Simulation summary

PbCdK2O4 (space group P2/m, No. 10)
functional: r²SCAN
remark: without LO-TO splitting
highest phonon wavenumber at q = 0 (without LO–TO splitting): 475 cm-1

Cd3Sb2S4Te2 (space group R-3m)
functional: r2SCAN+rVV10
remark: without LO-TO splitting
highest phonon wavenumber at q = 0 (without LO–TO splitting): 261 cm-1

NiPtCuAl (space group Pmmm), on the lattice of AgPtCuAl
functional: r²SCAN
remark: without LO-TO splitting
highest phonon wavenumber at q = 0 (without LO–TO splitting): 220 cm-1

Hg2ZnAu6Pt3 (space group Cmm2, No. 35), -1% isotropic strain within the (100) plane
functional: PET-OMat-S (machine-learned potential)
remark: without LO-TO splitting
highest phonon wavenumber at q = 0 (without LO–TO splitting): 157 cm-1

GeSi5C6 (space group P3m1, No. 156)
functional: r²SCAN
remark: without LO-TO splitting
highest phonon wavenumber at q = 0 (without LO–TO splitting): 944 cm-1

KAgC2 (space group P4/mmm), -2.25% biaxial strain in the (110) plane, other dimensions held
functional: HISS
remark: without LO-TO splitting
highest phonon wavenumber at q = 0 (without LO–TO splitting): 2175 cm-1
observed: unstrained KAgC2 (P4/mmm): highest zone-centre phonon = 1963 cm⁻¹ (Raman)

W5Nb2 (space group R-3m, No. 166), +1% biaxial strain in (0001), no Poisson relaxation
functional: PBEsol
remark: without LO-TO splitting
highest phonon wavenumber at q = 0 (without LO–TO splitting): 238 cm-1

HfNb5C3N3 (space group P3m1)
functional: MACE-MPA-0 (machine-learned potential)
remark: without LO-TO splitting
highest phonon wavenumber at q = 0 (without LO–TO splitting): 667 cm-1

MnCoIrSn (space group Pmmm)
functional: PBEsol
remark: without LO-TO splitting
highest phonon wavenumber at q = 0 (without LO–TO splitting): 248 cm-1

L12 Rh3Ti
functional: HSE03
remark: without LO-TO splitting
highest phonon wavenumber at q = 0 (without LO–TO splitting): 232 cm-1

CaKSb (space group P4/nmm, No. 129)
functional: rVV10
remark: without LO-TO splitting
highest phonon wavenumber at q = 0 (without LO–TO splitting): 199 cm-1

ordered Mg0.75Zn0.25Te (space group P-43m, No. 215), +4.5% isotropic strain within the (111) plane
functional: PBEsol
remark: without LO-TO splitting
highest phonon wavenumber at q = 0 (without LO–TO splitting): 257 cm-1

IrNd6O12 (space group R-3, No. 148)
functional: SevenNet-0 (machine-learned potential)
remark: without LO-TO splitting
highest phonon wavenumber at q = 0 (without LO–TO splitting): 610 cm-1

Mo2Ti3Si2C7 (space group R3m, No. 160), -2.25% isotropic strain within the (0001) plane
functional: PBEsol
remark: without LO-TO splitting
highest phonon wavenumber at q = 0 (without LO–TO splitting): 810 cm-1

Hg2MgSe2Te (space group Imm2, No. 44)
functional: r²SCAN
remark: without LO-TO splitting
highest phonon wavenumber at q = 0 (without LO–TO splitting): 278 cm-1

Mg4RhNi (space group I422)
functional: HSE06
remark: without LO-TO splitting
highest phonon wavenumber at q = 0 (without LO–TO splitting): 309 cm-1